Simulation summary

ordered In$_{0.2}$Ga$_{0.8}$P$_{0.4}$Sb$_{0.6}$ (space group R3m) / HSE06 / V/N: 26.5 Å³/atom
Ag$_4$In (space group C2/m) / r2SCAN / V/N: 18.1 Å³/atom
Bi$_4$La$_3$Y (space group Cmmm) / MACE-MPA-0 (machine-learned potential) / V/N: 35.8 Å³/atom
L21 AlPd$_2$Zr, +3% biaxial strain in the (001) plane / SCAN / V/N: 16.6 Å³/atom
B$_2$V (space group R$\bar{3}$m), +1.6% uniaxial strain along [0001] / HSE06 / V/N: 8.2 Å³/atom; vs observed: unstrained B2V (P6/mmm): volume 7.82 Å³/atom (diffraction)
LiCuGa2Se4 (space group I-42m) / PET-OMat-S (machine-learned potential) / V/N: 23.0 Å³/atom
ordered Mo$_{0.5}$W$_{0.5}$Se$_2$ (space group P$\bar{6}$m2) / vdW-DF2 / V/N: 23.4 Å³/atom
La2PdIrAl4 (space group Amm2) / PET-OMAD-S (machine-learned potential) / V/N: 20.4 Å³/atom
Co2P2O7 (space group C2/m) / SCAN+rVV10 / V/N: 10.6 Å³/atom; vs observed: volume 11.36 Å³/atom (298 K, diffraction)
In$_4$NP$_3$ (space group Cm) / PBE0 / V/N: 22.7 Å³/atom
ordered Mg$_{0.5}$Zn$_{0.5}$SnP$_{1.5}$Sb$_{0.5}$ (space group P1) / PBEsol / V/N: 25.5 Å³/atom
MnPb$_2$ (space group I4/mcm) / N12 (remark: not the ground state) / V/N: 22.1 Å³/atom
MoNbPd (space group P4/nmm), +2% biaxial strain in the (001) plane / PBEsol / V/N: 16.2 Å³/atom
Al$_4$CuIr (space group I422) / PET-OMat-S (machine-learned potential) / V/N: 15.5 Å³/atom
AlAsHNa (space group P6$_3$mc), at 3 GPa / PBE0 / V/N: 17.4 Å³/atom
Mn3Co4Ru2Bi3 (space group Imm2) / r2SCAN / V/N: 15.0 Å³/atom
Ba$_2$Er$_2$O$_5$ (space group C2/m) / PBEsol / V/N: 16.7 Å³/atom
ordered In$_{0.2}$Al$_{0.8}$As$_{0.2}$Sb$_{0.8}$ (space group R3m), -0.75% uniaxial strain along [11-20] / PBEsol / V/N: 28.8 Å³/atom
Al3B2As5 (space group Imm2), +1.5% biaxial strain in the (100) plane / HSE06 / V/N: 19.3 Å³/atom
CuFeN (space group P4/nmm) / SevenNet-l3i5 (machine-learned potential) / V/N: 10.1 Å³/atom
Cl$_2$Hg$_2$P (space group C2/m) / PBEsol / V/N: 23.4 Å³/atom
AlCuSe$_4$Sn (space group I$\bar{4}$) / LDA / V/N: 23.5 Å³/atom
Ga$_2$NiZr$_6$ (space group P$\bar{6}$2m) / PBEsol / V/N: 19.3 Å³/atom
ZrV5Ga2N2 (space group Amm2) / HSE06 / V/N: 12.4 Å³/atom